DFT results

We ran PBE+D3(BJ) on the Vac_Te[0] defect (site 3 of 6) in ScSb3Te6 (Cm) (relative to the pure elements, supercell of 30 atoms) and found that its formation enthalpy is 3.4 eV. We ran MACE-MPA-0 (machine-learned potential) on Cu2GaAlO4 (C2/m) and found that its ΔEf is -1.8 eV per atom. When orthorhombic Cu2GeSe3 (100) (Imm2) (d_slab = 4.0 Å) is calculated with PBE+D3 (remark: doubtful: it includes the strain energy of another functional's geometry), the surface energy σ is 0.6 J m-2. We ran r2SCAN on the Sb_Pb defect in laurionite (HPbOCl) (on 1 of 8 sublattice sites) (remark: doubtful: it includes the strain energy of another functional's geometry) and found that its substitutional energy is 2.1 eV. When the As_Se defect in a sheet of SnSSe (8.33% As doping) is calculated with HSE06 (remark: doubtful: the k-mesh, or the interpolation on it, may be too coarse), the E_vac − E_VBM is 6.2 eV. When the Vac_Pt[0] defect in ZrPtSe3Te (P3m1) (relative to the pure elements, supercell of 24 atoms) is calculated with MACE-MPA-0 (machine-learned potential) (remark: doubtful: it includes the strain energy of another functional's geometry), the formation enthalpy is 2.9 eV. When wurtzite MgSe (11-20) (P63mc) (d_slab = 10.5 Å) is calculated with r2SCAN, the surface energy σ is 0.5 J m-2. When a sheet of 1T-SnSe2 (P-3m1) (1 layer) is calculated with r²SCAN+D3(BJ), the E_vac − E_VBM is 6.3 eV. We ran HSE06@PBE on MgZn5O6 (10-10) (P31m) (d_slab = 14.6 Å) and found that its conduction band minimum below the vacuum level is 4.6 eV. When Cs5AgSe2S (Cm) is calculated with PBE, the effective mass of electrons is 0.33 m_0. When GaAl2As3 (100) (Imm2) (d_slab = 4.0 Å) is calculated with PBEsol, the calculated energy band gap is 1.7 eV. When a (110)-oriented film of MnGa (~9 Å thick ({100} of the parent cubic lattice)) is calculated with WC, the density of states within about 0.2 eV of the Fermi energy is 0.635 states/eV per atom, the electron spin polarization in an energy window around EF is -3.36 % and the highest spin magnetic moment among all atomic sites is 2.578 μ_B. When Nb substituting for Zr (site 2 of 2) in HfZr3O8 (Amm2) (1 in 6) is calculated with PBEsol, the calculated largest Eg near the Fermi energy is 3.431 eV and the calculated E_gap (HOMO-LUMO) is 0.000 eV. When ZnTe (F-43m) is calculated with PBEsol (remark: doubtful: it includes the strain energy of another functional's geometry), the ΔEf is -0.4 eV per atom. As measured, it has a formation enthalpy of -119.2 kJ/mol (zincblende, 298 K). We ran HSE06@PBE on the (100) surface of HInO2 (Pmn21) (13.3 Å film) and found that its calculated Eg (direct) is 3.117 eV. As measured, HInO2 (Pmn21) has an optical gap of 3.7 eV (at an unstated temperature, by diffuse reflectance, on a powder). When Se substituting for Cl in WZrSb2Cl2 (P-6m2) (25% Se) is calculated with LDA, the density of states within about 0.4 eV of the Fermi energy is 0.592 states/eV per atom.